First-principles data

[hybrid DFT (HSE06)] Fe2O3, (100)-cut slab, about 10 Å thick, with Al for the outermost Fe: total magnetic moment per atom = 0.27 μB/atom
[DFT-PBEsol] TbSeO3Cl (Pnma, no. 62): total magnetic moment per atom = 1.00 μB/atom
[DFT (r2SCAN)] Co3Mn2Si (010) (Cmmm, no. 65), 11.9 Å film: total magnetic moment per atom = 1.67 μB/atom
[BEEF-vdW] MnTe2S6 (C2/m, no. 12): total magnetic moment per atom = 0.33 μB/atom
[hybrid DFT (HSE06)] NiCs2Br5 (100) (I4mm, no. 107), 18.8 Å film: total magnetic moment per atom = 0.12 μB/atom
[DFT (LDA)] RhNi3, (100) film, about 8 Å thick ({0001} on the underlying hexagonal axes): total magnetic moment per atom = 0.70 μB/atom
[hybrid DFT (HSE06)] Co10VTa5 (Immm, no. 71): total magnetic moment per atom = 0.54 μB/atom
[DFT (r2SCAN)] Rh2TbGe2 (I4/mmm, no. 139): total magnetic moment per atom = 1.24 μB/atom [measured: saturation moment per atom = 1.76 μB (in a saturating field, 1.5 K, extraction magnetometry)]
[DFT (r2SCAN)] MnCaF6 (010) (C2/m, no. 12), 11.4 Å film: total magnetic moment per atom = 0.38 μB/atom
[DFT-PBEsol] VNaF4 (001) (P21/c, no. 14), 3.7 Å film: total magnetic moment per atom = 0.33 μB/atom
[DFT (r2SCAN)] Co2Pt2Ni7 (C2/m): total magnetic moment per atom = 0.89 μB/atom
[DFT (r2SCAN)] NiCo5Ir (100) (I4mm, no. 107), 6.3 Å film: total magnetic moment per atom = 1.57 μB/atom
[DFT (r2SCAN)] Ga3Co2RhZr3, (10-10)-cut slab, about 12 Å thick (on the ordered crystal's own axes), with Mn for the outermost Co: total magnetic moment per atom = 0.40 μB/atom
[BEEF-vdW] Fe7InC2 (Fm-3m): total magnetic moment per atom = 1.50 μB/atom
[DFT-PBEsol] Ni2CoFe3Ge3 (Amm2, no. 38): total magnetic moment per atom = 0.81 μB/atom
[DFT-PBEsol] Tb2O3 (P-3m1): total magnetic moment per atom = 2.40 μB/atom
[DFT (r2SCAN)] Pd8Co (I4/mmm, no. 139): total magnetic moment per atom = 0.57 μB/atom
[DFT-PBEsol] Cr2La3N6 (101) (I4/mmm, no. 139), 7.5 Å film (remark: doubtful): total magnetic moment per atom = 0.13 μB/atom
[WC] Ga4Co8NbTa3 (Pm-3m, no. 221): total magnetic moment per atom = 0.50 μB/atom
[DFT-PBEsol] Pt4Ni3Fe2 (Fmm2, no. 42): total magnetic moment per atom = 1.02 μB/atom
[r2SCAN+D3(BJ)+SOC] VTe2 (R3m, no. 160), two-dimensional structure, 1 layer: total magnetic moment per atom = 0.34 μB/atom
[hybrid DFT (HSE06)] NiCuSrF6 (100) (C2, no. 5), 5.4 Å film (remark: doubtful: two programs disagree under PBEsol): total magnetic moment per atom = 0.33 μB/atom
[DFT (r2SCAN)] GaMn3Hf2 (10-10) (P63/mmc, no. 194), 12.7 Å film: total magnetic moment per atom = 1.37 μB/atom
[hybrid DFT (HSE06)] CoV, (110) film, about 10 Å thick, with Ru for the outermost Co: total magnetic moment per atom = 0.89 μB/atom
[DFT (LDA)] CoMnO4 (Imma, no. 74): total magnetic moment per atom = 0.65 μB/atom
[vdW-DF] Mn2CrCGe (I4/mcm), (100) surface, 10.4 Å film: total magnetic moment per atom = 1.02 μB/atom
[hybrid DFT (HSE06)] Co2CrGe (Fm-3m, no. 225): total magnetic moment per atom = 1.01 μB/atom
[PBEsol+SOC] ReW2TaSe8 (Pmm2, no. 25): total magnetic moment per atom = 0.00 μB/atom
[DFT (r2SCAN)] Co4Ir (101) (I4/mmm, no. 139), 7.6 Å film: total magnetic moment per atom = 1.59 μB/atom
[WC] ZnPt3Ti2 (100) (C2/m, no. 12), 4.1 Å film: total magnetic moment per atom = 0.02 μB/atom
[hybrid DFT (HSE06)] GdCuS2 (P21/c): total magnetic moment per atom = 1.75 μB/atom
[DFT (r2SCAN)] MgSc2MnO6 (R-3), (11-20) surface, 5.3 Å film: total magnetic moment per atom = 0.30 μB/atom